Simulation summary

MACE-MPA-0 (machine-learned potential) gives SrCd$_6$Zn$_4$ (P$\bar{6}$m2) (remark: without LO-TO splitting) a highest-frequency Γ mode without LO–TO splitting of 137 1/cm.
DFT-HSE06 gives PbBiSbTe$_4$ (P2$_1$/m) a calculated direct band gap of 0.808 eV.
HSE06+BSE gives HgAlBSnO$_6$ (R3) a n$_{BSE}$(589 nm) of 2.080.
DFT-r2SCAN gives Ga2As2Se3Te3 (P2/m) (-1% uniaxial strain along [010]) a density of states within about 0.2 eV of the Fermi energy of 0.365 states/eV per atom, an energy relative to the unstrained structure of 0.695 meV per atom and a uniaxial stress (+ tensile, − compressive) of -0.653 GPa.
HSE06+D3 gives Mo2SSe3 (Pmm2) an energy relative to the P21/m ordering of 0.834 meV per atom.
rev-vdW-DF2 gives WTi2S2Te4 (P3m1) (on the lattice of WMo2S2Te4) a density of states within about 0.2 eV of the Fermi energy of 0.832 states/eV per atom.
DFT-HSE06 predicts that Ag$_2$ZnSiO$_4$ (Pc) has a calculated bandgap of 2.24 eV.
DFT-r2SCAN gives Tl$_4$CdHgS$_4$ (P2/m) a lowest zone-centre optic mode frequency (negative when imaginary) of 12.08 1/cm, a strong optical absorption onset E$_{onset}$ at 10 μm⁻¹ of 2.219 eV, a reflectivity at 589 nm of 31.70 %, a real part of the complex refractive index at 589 nm of 3.531, an extinction coefficient κ (λ = 589 nm) of 0.388 and a real part of the complex refractive index at 193 nm of 1.207.
rev-vdW-DF2 gives In$_3$GaSe$_4$ (P3m1) an E$_f$ of -0.49 eV per atom.
DFT-PBEsol predicts that TiWNi$_2$Al$_4$ (Pmm2) has an E$_f$ of -0.30 eV per atom.
DFT (LDA) predicts that Pb$_2$CdBeS$_4$ (P3m1) has a calculated direct band gap of 1.037 eV.
DFT-r2SCAN predicts that Cu$_2$CdSnSe$_4$ (Fmm2) has a cell volume per atom of 24.6 A^3/atom. When Cu2CdSnSe4 (I-42m) is measured, the volume is 24.26 Å³/atom (diffraction).